{"formula": "CdGaSbS", "sg": "R3m", "xc": "r2SCAN+rVV10", "upper limit of the phonon spectrum [cm⁻¹]": 344, "highest LO phonon frequency at Γ [cm⁻¹]": 344, "mean vibrational frequency [cm⁻¹]": 160, "ΘD from the first moment of the phonon DOS [K]": 307, "width of the widest forbidden frequency range between phonon bands [cm⁻¹]": 39, "energy of zero-point lattice vibrations [meV/atom]": 29.8}
{"formula": "BaMg2Si2O7", "sg": "C2/c", "xc": "r²SCAN", "upper limit of the phonon spectrum [cm⁻¹]": 1059, "highest LO phonon frequency at Γ [cm⁻¹]": 1059, "mean vibrational frequency [cm⁻¹]": 448, "ΘD from the first moment of the phonon DOS [K]": 859, "width of the widest forbidden frequency range between phonon bands [cm⁻¹]": 136, "energy of zero-point lattice vibrations [meV/atom]": 83.3}
{"formula": "CoNiLa₂O₆", "sg": "R-3", "xc": "r2SCAN+U", "upper limit of the phonon spectrum [cm⁻¹]": 644, "highest LO phonon frequency at Γ [cm⁻¹]": 644, "mean vibrational frequency [cm⁻¹]": 314, "ΘD from the first moment of the phonon DOS [K]": 602, "width of the widest forbidden frequency range between phonon bands [cm⁻¹]": 0, "energy of zero-point lattice vibrations [meV/atom]": 58.3}
{"formula": "Ga₂Yb", "sg": "P6₃/mmc", "xc": "r²SCAN", "upper limit of the phonon spectrum [cm⁻¹]": 217, "mean vibrational frequency [cm⁻¹]": 128, "ΘD from the first moment of the phonon DOS [K]": 245, "width of the widest forbidden frequency range between phonon bands [cm⁻¹]": 0, "energy of zero-point lattice vibrations [meV/atom]": 23.8, "isochoric specific heat capacity (298 K) [kJ/(kg K)]": 0.231}
{"formula": "AlCs₆Sb₃", "sg": "P2₁/m", "xc": "r2SCAN+rVV10", "upper limit of the phonon spectrum [cm⁻¹]": 328, "highest LO phonon frequency at Γ [cm⁻¹]": 328, "mean vibrational frequency [cm⁻¹]": 80, "ΘD from the first moment of the phonon DOS [K]": 154, "width of the widest forbidden frequency range between phonon bands [cm⁻¹]": 108, "energy of zero-point lattice vibrations [meV/atom]": 14.9}
{"formula": "Ba₄B₂ON₄", "sg": "Cmce", "xc": "r²SCAN", "upper limit of the phonon spectrum [cm⁻¹]": 1746, "highest LO phonon frequency at Γ [cm⁻¹]": 1746, "mean vibrational frequency [cm⁻¹]": 359, "ΘD from the first moment of the phonon DOS [K]": 690, "width of the widest forbidden frequency range between phonon bands [cm⁻¹]": 642, "energy of zero-point lattice vibrations [meV/atom]": 66.8}
{"formula": "V₃GaNiSe₈", "sg": "R3m", "xc": "r²SCAN", "remark": "may be too low, without LO-TO splitting", "upper limit of the phonon spectrum [cm⁻¹]": 336}
{"formula": "TlBiP2S6", "sg": "P21", "xc": "r²SCAN", "upper limit of the phonon spectrum [cm⁻¹]": 658, "highest LO phonon frequency at Γ [cm⁻¹]": 658, "mean vibrational frequency [cm⁻¹]": 228, "ΘD from the first moment of the phonon DOS [K]": 438, "width of the widest forbidden frequency range between phonon bands [cm⁻¹]": 76, "energy of zero-point lattice vibrations [meV/atom]": 42.5}
{"formula": "CuRb₄Si₂O₇", "sg": "P-1", "xc": "r²SCAN", "upper limit of the phonon spectrum [cm⁻¹]": 1058, "highest LO phonon frequency at Γ [cm⁻¹]": 1058, "mean vibrational frequency [cm⁻¹]": 342, "ΘD from the first moment of the phonon DOS [K]": 657, "width of the widest forbidden frequency range between phonon bands [cm⁻¹]": 184, "energy of zero-point lattice vibrations [meV/atom]": 63.7}
{"formula": "Zr₂Na₅F₁₃", "sg": "C2/m", "xc": "r²SCAN", "upper limit of the phonon spectrum [cm⁻¹]": 599, "highest LO phonon frequency at Γ [cm⁻¹]": 599, "mean vibrational frequency [cm⁻¹]": 258, "ΘD from the first moment of the phonon DOS [K]": 495, "width of the widest forbidden frequency range between phonon bands [cm⁻¹]": 0, "energy of zero-point lattice vibrations [meV/atom]": 48.0}
{"formula": "SrAuScSe3", "sg": "P21/m", "xc": "r²SCAN", "remark": "has imaginary modes; may be too low, without LO-TO splitting", "upper limit of the phonon spectrum [cm⁻¹]": 271}
{"formula": "NaAuO2", "sg": "Cmcm", "xc": "r²SCAN", "upper limit of the phonon spectrum [cm⁻¹]": 690, "highest LO phonon frequency at Γ [cm⁻¹]": 690, "mean vibrational frequency [cm⁻¹]": 298, "ΘD from the first moment of the phonon DOS [K]": 571, "width of the widest forbidden frequency range between phonon bands [cm⁻¹]": 179, "energy of zero-point lattice vibrations [meV/atom]": 55.4}
{"formula": "Fe₂Sr₂LiN₃", "sg": "C2/c", "xc": "r²SCAN", "upper limit of the phonon spectrum [cm⁻¹]": 676, "highest LO phonon frequency at Γ [cm⁻¹]": 676, "mean vibrational frequency [cm⁻¹]": 309, "ΘD from the first moment of the phonon DOS [K]": 593, "width of the widest forbidden frequency range between phonon bands [cm⁻¹]": 82, "energy of zero-point lattice vibrations [meV/atom]": 57.5}
{"formula": "ZnCaAsF", "sg": "P4/nmm", "xc": "r²SCAN", "upper limit of the phonon spectrum [cm⁻¹]": 415, "highest LO phonon frequency at Γ [cm⁻¹]": 415, "mean vibrational frequency [cm⁻¹]": 182, "ΘD from the first moment of the phonon DOS [K]": 348, "width of the widest forbidden frequency range between phonon bands [cm⁻¹]": 0, "energy of zero-point lattice vibrations [meV/atom]": 33.8}
{"formula": "SnZn₂GeAs₄", "sg": "I-4", "xc": "r²SCAN", "upper limit of the phonon spectrum [cm⁻¹]": 268, "highest LO phonon frequency at Γ [cm⁻¹]": 268, "mean vibrational frequency [cm⁻¹]": 166, "ΘD from the first moment of the phonon DOS [K]": 319, "width of the widest forbidden frequency range between phonon bands [cm⁻¹]": 0, "energy of zero-point lattice vibrations [meV/atom]": 30.9}
{"formula": "SbSeI", "sg": "Pnma", "xc": "r2SCAN+rVV10", "upper limit of the phonon spectrum [cm⁻¹]": 223, "highest LO phonon frequency at Γ [cm⁻¹]": 223, "mean vibrational frequency [cm⁻¹]": 105, "ΘD from the first moment of the phonon DOS [K]": 201, "width of the widest forbidden frequency range between phonon bands [cm⁻¹]": 19, "energy of zero-point lattice vibrations [meV/atom]": 19.5}
{"formula": "K₃Rh(C₂O₄)₂Cl₂·4H₂O", "sg": "C2/m", "xc": "r²SCAN", "upper limit of the phonon spectrum [cm⁻¹]": 3730, "highest LO phonon frequency at Γ [cm⁻¹]": 3730, "mean vibrational frequency [cm⁻¹]": 781, "ΘD from the first moment of the phonon DOS [K]": 1498, "width of the widest forbidden frequency range between phonon bands [cm⁻¹]": 1852, "energy of zero-point lattice vibrations [meV/atom]": 145.2}
{"formula": "AlAuTe", "sg": "C2/m", "xc": "r2SCAN+rVV10", "remark": "may be too low, without LO-TO splitting", "upper limit of the phonon spectrum [cm⁻¹]": 380}
{"formula": "Al2Se2S", "sg": "I41md", "xc": "r2SCAN+rVV10", "upper limit of the phonon spectrum [cm⁻¹]": 518, "highest LO phonon frequency at Γ [cm⁻¹]": 515, "mean vibrational frequency [cm⁻¹]": 231, "ΘD from the first moment of the phonon DOS [K]": 444, "width of the widest forbidden frequency range between phonon bands [cm⁻¹]": 66, "energy of zero-point lattice vibrations [meV/atom]": 43.0}
{"formula": "CaFeF4", "sg": "C2/c", "xc": "r2SCAN+U", "upper limit of the phonon spectrum [cm⁻¹]": 523, "highest LO phonon frequency at Γ [cm⁻¹]": 523, "mean vibrational frequency [cm⁻¹]": 254, "ΘD from the first moment of the phonon DOS [K]": 487, "width of the widest forbidden frequency range between phonon bands [cm⁻¹]": 0, "energy of zero-point lattice vibrations [meV/atom]": 47.2}
{"formula": "Mo6Ni6C", "sg": "Fd-3m", "xc": "r²SCAN", "upper limit of the phonon spectrum [cm⁻¹]": 568, "mean vibrational frequency [cm⁻¹]": 230, "ΘD from the first moment of the phonon DOS [K]": 441, "width of the widest forbidden frequency range between phonon bands [cm⁻¹]": 211, "energy of zero-point lattice vibrations [meV/atom]": 42.7, "isochoric specific heat capacity (298 K) [kJ/(kg K)]": 0.307, "experiment": "Debye temperature 504 K (calorimetric, T^3 term of low-temperature specific heat)"}
{"formula": "KBaAsO4", "sg": "Pnma", "xc": "r²SCAN", "remark": "has imaginary modes", "upper limit of the phonon spectrum [cm⁻¹]": 873, "highest LO phonon frequency at Γ [cm⁻¹]": 871}
{"formula": "β-LAH", "xc": "r2SCAN+rVV10", "upper limit of the phonon spectrum [cm⁻¹]": 1804, "mean vibrational frequency [cm⁻¹]": 784, "ΘD from the first moment of the phonon DOS [K]": 1504, "width of the widest forbidden frequency range between phonon bands [cm⁻¹]": 616, "energy of zero-point lattice vibrations [meV/atom]": 145.8, "isochoric specific heat capacity (298 K) [kJ/(kg K)]": 1.90}
{"formula": "USr₂Cs₃Se₆", "sg": "C2/m", "xc": "r2SCAN+rVV10", "upper limit of the phonon spectrum [cm⁻¹]": 203, "highest LO phonon frequency at Γ [cm⁻¹]": 200, "mean vibrational frequency [cm⁻¹]": 104, "ΘD from the first moment of the phonon DOS [K]": 200, "width of the widest forbidden frequency range between phonon bands [cm⁻¹]": 0, "energy of zero-point lattice vibrations [meV/atom]": 19.3}